At the LAK level, NbSiGeC (R3m) shows a DOS at EF of 0.454 states/eV per atom and a ⟨vF⟩ of 5.021 10⁵ m/s. According to GGA-PBE, NbTa2Si6 (C222) (ε_biax = -0.5% in the (001) plane) has a DOS at EF of 0.360 states/eV per atom, a strain energy of 0.983 meV per atom and a mean in-plane stress σ∥ (positive = tensile) of -2.088 GPa. At the WC level, AlInCu2Fe2 (P-6m2) (at p = 5 GPa) shows a DOS at EF of 1.000 states/eV per atom, a spin polarization around the Fermi energy of -64.96 % and a highest spin moment of any atom of 2.167 μ_B. According to GGA-PBEsol, TiS2 (Fm-3m) (at p = 4 GPa) has a DOS at EF of 1.184 states/eV per atom, a ⟨vF⟩ of 2.404 10⁵ m/s and an enthalpy with the P42/nmc phase taken as zero of 74.64 meV per atom. According to revTPSS, TaV2 (Fd-3m) (on the lattice of ZrV2) has a DOS at EF of 1.994 states/eV per atom. At the vdW-DF level, face-centered cubic Co shows a DOS at EF of 1.287 states/eV per atom, a ⟨vF⟩ of 3.608 10⁵ m/s, a spin polarization around the Fermi energy of -75.57 %, a G_Hill of 79.99 GPa, a VRH Young's modulus of 209.0 GPa and an elastic stiffness constant C11 of 237.6 GPa. As measured, it has a Young's modulus of 199.7 GPa (β (fcc), 298 K) and a C11 of 225 GPa (298 K). As measured, Co (ε, hcp, P63/mmc) has a shear modulus of 77.3 GPa. At the GGA-PBEsol level, NbZrCN (P4/mmm) (-1% uniaxial strain along [100]) shows a DOS at EF of 0.351 states/eV per atom, a ⟨vF⟩ of 7.900 10⁵ m/s, a strain energy of 1.605 meV per atom and a uniaxial stress (tension positive) of -4.422 GPa. According to SCAN, SbO2 (Fm-3m) (on the lattice of BiO2) has a DOS at EF of 0.572 states/eV per atom and a ⟨vF⟩ of 3.350 10⁵ m/s. At the r²SCAN+rVV10 level, PbZrS (P4/nmm) (ε_biax = -1.5% in the (001) plane) shows a DOS at EF of 0.340 states/eV per atom. According to MS2, SiSn (P63/mmc) has a DOS at EF of 0.502 states/eV per atom and a ⟨vF⟩ of 9.858 10⁵ m/s. According to r²SCAN+rVV10, simple cubic Sb has a DOS at EF of 0.445 states/eV per atom and a ⟨vF⟩ of 16.78 10⁵ m/s. At the GGA-PBEsol level, WMoO4 (Cmmm) shows a DOS at EF of 0.297 states/eV per atom. At the LDA level, MnS (P63/mmc) (at p = 3 GPa) shows a DOS at EF of 0.211 states/eV per atom and a highest spin moment of any atom of 3.366 μ_B. As measured, MnS (α, Fm-3m) at ambient pressure has an ordered moment of 5 μB (for Mn, 4.2 K). At the GGA-PBE level, rock salt TaC shows a DOS at EF of 0.323 states/eV per atom and a ⟨vF⟩ of 9.535 10⁵ m/s. At the GGA-PBEsol level, NbTiCa2Se6 (P-3m1) shows a DOS at EF of 0.188 states/eV per atom. According to GGA-PBE, SnVS2Se2 (P-6m2) (at p = 6 GPa) has a DOS at EF of 0.365 states/eV per atom, a spin polarization around the Fermi energy of -61.32 % and a highest spin moment of any atom of 0.900 μ_B. At the rVV10 level, Mn2PBr (P3m1) shows a DOS at EF of 0.494 states/eV per atom, a ⟨vF⟩ of 1.891 10⁵ m/s, a spin polarization around the Fermi energy of -35.79 % and a highest spin moment of any atom of 3.385 μ_B. According to r²SCAN, RuVO4 (Cmmm) has a DOS at EF of 0.583 states/eV per atom. At the WC level, GaInNAs (R3m) shows a DOS at EF of 0.116 states/eV per atom. According to LDA, SnFe4Ti2C (P4/mmm) (ε_biax = -2.4% in the (100) plane) has a DOS at EF of 0.147 states/eV per atom, a strain energy of 16.06 meV per atom and a mean in-plane stress σ∥ (positive = tensile) of -10.41 GPa. According to LDA, LaN (Fm-3m) (in the PrN lattice) has a DOS at EF of 0.272 states/eV per atom and a ⟨vF⟩ of 3.588 10⁵ m/s. At the GGA-PBE level, Ti3Zn (Pm-3m) shows a DOS at EF of 0.970 states/eV per atom, a ⟨vF⟩ of 1.977 10⁵ m/s, a G_Hill of 52.80 GPa, a VRH Young's modulus of 136.5 GPa, an elastic stiffness constant C11 of 166.6 GPa and an elastic stiffness constant C12 of 81.02 GPa. At the GGA-PBE level, Ta2Zr (Fmmm) shows a DOS at EF of 1.616 states/eV per atom, a ⟨vF⟩ of 4.036 10⁵ m/s, a G_Hill of 41.30 GPa, a VRH Young's modulus of 113.1 GPa, a Poisson's ratio (Voigt–Reuss–Hill average) of 0.369 and an aggregate compressional wave velocity VP of 3.950 km/s. According to GGA-PBE, Pt3FeB4 (Pm) has a DOS at EF of 0.356 states/eV per atom, a spin polarization around the Fermi energy of -2.64 % and a highest spin moment of any atom of 0.876 μ_B. At the rSCAN level, FeHfSe (F-43m) (uniaxial strain ∥ [111]: +1.2%) shows a DOS at EF of 0.031 states/eV per atom. According to LDA, ReMoTe4 (P-6m2) has a DOS at EF of 0.700 states/eV per atom and a highest spin moment of any atom of 0.000 μ_B. According to LDA, Pb2CuH6 (I4/mmm) has a DOS at EF of 0.144 states/eV per atom. At the GGA-PBE level, cubic RuCaO3 (Pm-3m) shows a DOS at EF of 0.389 states/eV per atom, a spin polarization around the Fermi energy of -8.79 % and a highest spin moment of any atom of 1.388 μ_B. According to WC, Cd4YPO4 (P4/mmm) has a DOS at EF of 0.016 states/eV per atom. According to WC, TaMoW2CN3 (P3m1) has a DOS at EF of 0.310 states/eV per atom. According to GGA-PBE, Zr3TiSiAl3 (Pm) (remark: doubtful) has a DOS at EF of 0.622 states/eV per atom. At the r²SCAN level, rutile NbO2 (P42/mnm) shows a DOS at EF of 0.494 states/eV per atom.